First-principles data

compound; symmetry; system; method; remark; volume [Å³/atom]; observed
NbPt3Se6Te2; P3m1; -; SCAN+rVV10; -; 23; -
rhombohedral Cr2AlC; R3m, rhombohedral; -; rMS-RPBEl; -; 11; -
tetragonal Na2TlPTe4; I-42m, tetragonal; -; optPBE-vdW; -; 36; -
monoclinic Nb2Re2S7Te; Pm, monoclinic; uniaxial strain ∥ [010]: +1%; MACE-MPA-0+D3(BJ) (machine-learned potential); -; 19; -
monoclinic ordered PtSe1.8Te0.2; Cm, monoclinic; uniaxial strain ∥ [001]: -3.6%; r²SCAN+D3(BJ); -; 21; -
V3Nb3Ge2Si; P-62m; -; GGA-PBEsol; -; 15; -
A15 Mo3Si; Pm-3n, cubic; +1.5% biaxial strain parallel to (001); GGA-PBEsol; -; 15; unstrained Mo3Si (Pm-3n): volume 14.61 Å³/atom (diffraction)
monoclinic Sr2HfZrSb4; P2/m, monoclinic; -; r2SCAN meta-GGA; -; 30; -
monoclinic MnRu5Sn6; C2/m, monoclinic; -; r2SCAN meta-GGA; -; 20; -
rhombohedral CuSnBi; R-3m, rhombohedral; external pressure of 3 GPa; SevenNet-l3i5 (machine-learned potential); -; 24; -
VSn4Te10; P-3m1; -; r²SCAN+D3(BJ); doubtful: it relaxed to a cell whose proportions differ from the given one's by over 8%; 31; -
rhombohedral Li3AgCl4; R3m, rhombohedral; -; r2SCAN meta-GGA; -; 22; -